First-principles data

TiIrRhIn in I-4m2, +1% biaxial strain in the (001) plane, other dimensions held by DFT (PBEsol) => density of states within about 0.2 eV of the Fermi level 0.307 states/eV per atom, mean Fermi velocity 6.107 10⁵ m/s, energy relative to the unstrained cell 4.238 meV/atom, mean in-plane stress, positive in tension 4.388 GPa
Fe2CoGe in P4/mmm, -1% biaxial strain in the (100) plane by DFT (PBEsol) => lowest optical phonon at the zone centre (negative if imaginary) 157.1 cm⁻¹
monoclinic FePtNi₁₀ in C2/m, ε_[010] = -1.6%, uniaxial by r²SCAN+rVV10 => density of states within about 0.4 eV of the Fermi level 0.948 states/eV per atom, spin polarisation near the Fermi level -69.71 %, largest spin moment on one atom 3.245 μB
monoclinic ScGe₂SbS₅ in Cm by hybrid DFT (HSE06) => energy of formation -0.71 eV per atom
TaNbVSi6 in P2 by BEEF-vdW => energy of formation -0.47 eV per atom
tetragonal Mg₂TaIn in P4/mmm by PET-OMat-S (machine-learned potential) => lowest optical phonon at the zone centre (negative if imaginary) 128.2 cm⁻¹
orthorhombic GdBr₂I in Cmcm by DD-r²SCANH => largest spin moment on one atom 6.832 μB
wurtzite SiGe by DFT (r2SCAN) (remark: without LO-TO splitting) => top optical phonon 413 cm⁻¹ [lab value: Si0.5Ge0.5 (diamond-type random alloy, Fd-3m): highest zone-centre phonon = 490 cm⁻¹ (film, 300 K, Raman scattering)]
orthorhombic TiNb₅ in Cmmm, under 7.5 GPa pressure by HSE03 => volume 17.0 Å³ per atom
monoclinic SiP in C2/m, ε_[010] = -1.5%, uniaxial by r²SCAN+D3(BJ) => lowest optical phonon at the zone centre (negative if imaginary) 98.80 cm⁻¹
monoclinic PdCu₂ in C2/m, ε_[100] = +1.2%, uniaxial by DFT (r2SCAN) => volume 12.7 Å³ per atom
L12 TiIr₃, under 5 GPa pressure by r²SCAN+rVV10 => calculated band gap 0.00 eV
rhombohedral Al₂GaB₆ in R-3m by PET-OMat-S (machine-learned potential) (remark: without LO-TO splitting) => top optical phonon 917 cm⁻¹
monoclinic RbAgSeTe₂ in C2/c by WC => calculated band gap 0.00 eV
rhombohedral NaTaN₂ in R-3m by rSCAN => volume 11.8 Å³ per atom
3C-AlN by G0W0+BSE => refractive index at 589 nm with excitons 2.162 [lab value: AlN (wurtzite, P63mc): refractive index = 2.15 (300 K, infrared)]